Simulation summary

compound, space group, case, theory, remark, result, experiment
LiPt3B, P6/mmm, -, PET-OMat-S (machine-learned potential), -, V/N 14.6 Å³ per atom, LiPt3B (P-62m): volume = 13.63 Å³/atom (diffraction)
TiWCoAl5, P4/mmm, -, PBE, -, elastic tensor component C33 233.4 GPa; elastic tensor component C44 93.39 GPa; isotropic Poisson ratio (VRH) 0.288, -
In2GaPSb2, I-4m2, -1% uniaxial strain parallel to [001], PBEsol, without LO-TO splitting, highest phonon wavenumber at q = 0 (without LO–TO splitting) 284 cm-1, -
Na6SbBi, P-6m2, -, LDA, -, Voigt–Reuss–Hill shear modulus 13.19 GPa; polycrystalline Young's modulus (Hill) 32.93 GPa; elastic tensor component C11 45.49 GPa; elastic tensor component C12 16.95 GPa; elastic tensor component C13 4.76 GPa, -
Cs2SeBr6, Fm-3m, -, SCAN, -, computed energy band gap 2.05 eV, -
Ag5InSn2, Pmm2, -, PET-OMAD-S (machine-learned potential), -, formation enthalpy -0.01 eV atom⁻¹, -
In2SeS, R3m, "[1-100], [0001] shear strain component = +2.25%", SevenNet-l3i5+D3(BJ) (machine-learned potential), without LO-TO splitting, highest phonon wavenumber at q = 0 (without LO–TO splitting) 263 cm-1, -
W3MoGeSi7, Imm2, -, PET-OMat-S (machine-learned potential), -, Voigt–Reuss–Hill shear modulus 151.4 GPa; polycrystalline Young's modulus (Hill) 364.4 GPa, -